First-principles data

Ta3AlC2 MAX phase, +1.5% [0001] uniaxial strain by LAK -> density of states within about 0.4 eV of the Fermi level 0.144 states/eV per atom
natrite (Na2CO3), under biaxial strain of -0.75% in the (001) plane by DFT-PBE (remark: without LO-TO splitting) -> highest zone-center phonon 1411 cm-1 [experiment: Na2CO3 (C2/m): highest zone-centre phonon 1425 cm⁻¹ (film, 80 K, infrared absorption)]
ordered Hf0.25Zr0.75O2 (space group Pmm2), under biaxial strain of +2.4% in the (100) plane by PET-OMat-S (machine-learned potential) -> volume 11.8 Å³/atom
TiSiO4 (space group C2) by DFT-PBE -> volume 20.9 Å³/atom